PET-MAD-S 1.6 (machine-learned potential) run on InGaS2Te [Cc] finished: volume per atom = 28.8 Å³ per atom
PET-OMAD-S (machine-learned potential) run on Ca2Zn2SiGe [P-6m2] finished: volume per atom = 20.6 Å³ per atom
PET-OMat-S (machine-learned potential) run on NiCuAl [Cmcm] finished: volume per atom = 12.0 Å³ per atom
PBEsol run on Bi2S2Se [Pnnm] finished: volume per atom = 29.4 Å³ per atom
PET-OMAD-S (machine-learned potential) run on B-type Sc2O3 [C2/m], -0.75% uniaxial strain along [001] finished: volume per atom = 10.9 Å³ per atom; vs measured: unstrained Sc2O3 (Ia-3): volume = 11.92 Å³/atom (diffraction)
PBEsol run on trigonal silver fulminate (AgNCO) [R-3] finished: volume per atom = 16.7 Å³ per atom; vs measured: volume = 16.27 Å³/atom (diffraction)
optPBE-vdW run on BaNi2P2 [I4/mmm], at 4.5 GPa finished: volume per atom = 17.8 Å³ per atom
SevenNet-0 (machine-learned potential) run on NbAu4 [Fmmm] (remark: doubtful: it relaxed to a cell whose proportions differ from the given one's by over 8%) finished: volume per atom = 18.2 Å³ per atom